Calculated properties

compound & symmetry & theory & remark & top optical phonon [cm-1] & experimental value \\
\hline
Cs2TeSe2 & Immm & DFT-r2SCAN & without LO-TO splitting & 157 & - \\
CsInSnTe$_4$ & I$\bar{4}$ & DFT-r2SCAN & without LO-TO splitting & 205 & - \\
LuB$_3$O$_6$ & Ibam & r2SCAN+rVV10 & without LO-TO splitting & 1427 & - \\
ScCl3 & Immm & DFT-r2SCAN & without LO-TO splitting & 333 & - \\
κ-gallium oxide & - & DFT-r2SCAN & without LO-TO splitting & 776 & Ga2O3 (orthorhombic kappa (epsilon), Pna21): highest zone-centre phonon 782.3 cm⁻¹ (film, 293 K, polarized micro-Raman) \\
InSnBr3 & R3c & r2SCAN+rVV10 & without LO-TO splitting & 179 & - \\
CsGaS$_2$-mC16 & - & r2SCAN+rVV10 & without LO-TO splitting & 393 & - \\
thorium nitride chloride & P4/nmm & r2SCAN+D4 & without LO-TO splitting & 574 & - \\
K$_8$Li$_6$Be$_6$GeF$_{30}$ & Pm$\bar{3}$ & r2SCAN+rVV10 & without LO-TO splitting & 894 & - \\
Na$_3$AlAs$_2$ & Ibam & r2SCAN+rVV10 & without LO-TO splitting & 361 & - \\
KSbTe2 & C2/c & r2SCAN+rVV10 & without LO-TO splitting & 169 & - \\
Ba$_2$NCl & R$\bar{3}$m & r2SCAN+rVV10 & without LO-TO splitting & 369 & - \\
Na2TlAgF6 & R3 & DFT-r2SCAN & without LO-TO splitting & 425 & - \\
LiGaSi2O6 & C2/c & DFT-HSE06 & without LO-TO splitting & 1122 & - \\
YOF & P-3m1 & r2SCAN+D4 & without LO-TO splitting & 584 & - \\
orthorhombic Y2TiO5 & Pnma & DFT-HSE06 & without LO-TO splitting & 880 & - \\
K2CdSnS4 & Pc & DFT-r2SCAN & without LO-TO splitting & 374 & - \\
Li2Be(CN2)2 & Ccce & DFT-HSE06 & without LO-TO splitting & 2132 & - \\
TaNbO$_2$Cl$_4$ & P$\bar{1}$ & r2SCAN+rVV10 & without LO-TO splitting & 946 & - \\
Ba$_2$O(O$_2$) & P4mm & DFT-r2SCAN & without LO-TO splitting & 922 & - \\
Lu3In3GeF22 & R-3 & DFT-r2SCAN & without LO-TO splitting & 657 & - \\
niobium oxide diiodide & P$\bar{1}$ & r2SCAN+rVV10 & without LO-TO splitting & 438 & NbOI2 (C2): highest zone-centre phonon 612 cm⁻¹ (Raman) \\
3R-Lu$_2$CCl$_2$ & - & r2SCAN+rVV10 & without LO-TO splitting & 562 & - \\
barium azide & R$\bar{3}$m & DFT-r2SCAN & without LO-TO splitting & 2193 & - \\
Sc(CN$_2$)F & C2/m & DFT-HSE06 & without LO-TO splitting & 2104 & - \\
Na$_2$LiBN$_2$ & I4/mmm & DFT-HSE06 & without LO-TO splitting & 1664 & - \\
lithium orthovanadate & P6$_3$mc & DFT-r2SCAN & without LO-TO splitting & 844 & Li3VO4 (Pmn21): highest zone-centre phonon 884 cm⁻¹ (powder, infrared absorption) \\
Rb$_2$W$_4$O$_{13}$ & P2 & DFT-r2SCAN & without LO-TO splitting & 976 & - \\
Ba2TiO4 & Fmm2 & DFT-r2SCAN & without LO-TO splitting & 533 & - \\
cesium arsenate & Pnma & r2SCAN+rVV10 & without LO-TO splitting & 805 & - \\
TlPbBr$_3$ & Cmcm & r2SCAN+rVV10 & without LO-TO splitting & 147 & - \\
LiBaCl3 & I4/mcm & DFT-r2SCAN & without LO-TO splitting & 316 & - \\